Calculated properties

PBEsol gives orthorhombic VFeNi₆ in Cmmm a volume per atom of 10.7 Å^3/atom.
PBEsol predicts that Na2Mn2PAs in P4mm (spins alternating (001) planes) has a magnetic moment of 0.00 μB per atom.
HSE06@PBE predicts that tetragonal Sr₂HfSnO₆ in P4/mmm (at 8 GPa) has a calculated band gap of 4.70 eV.
PBE gives hexagonal CdSe (+3% uniaxial strain along [11-20]) a softest optical mode frequency at q = 0 (negative if unstable) of 34.71 cm⁻¹.
PBE+D3(BJ) gives In3GaSe4 in Cm a lattice constant a of 16.62 Å, a unit cell dimension b of 3.965 Å, a c lattice constant of 6.886 Å, a ρ_calc of 5.394 g/cm³, a mean nearest-neighbour (NN) spacing of 2.588 Å and a β angle of the conventional unit cell of 97.91 deg.
PBE predicts that trigonal CaCdZnS₃ in P3m1 has a calculated band gap of 1.52 eV.
PBEsol+D3 predicts that a sheet of InS has an electron affinity χ of 4.48 eV.
PBE predicts that orthorhombic CoPtGeSi in Pmn2₁ has a mean density of states in a window of roughly ±0.2 eV centred on E_F of 0.212 states/eV per atom.
PBEsol predicts that tetragonal NaGa₄ in I4/mmm has a softest optical mode frequency at q = 0 (negative if unstable) of 58.16 cm⁻¹.
PBE gives cubic CaZrFe₄ in F4̄3m a magnetic moment of 0.92 μB per atom.
r2SCAN predicts that PbVO3 in P4mm (-0.8% biaxial strain in the (110) plane) has a volume per atom of 13.5 Å^3/atom. In the lab, unstrained PbVO3 (P4mm) shows a volume of 13.49 Å³/atom (293 K, diffraction).
PBE+U gives triclinic AgMnAsO₄ in P1̄ a magnetic moment of 0.00 μB per atom.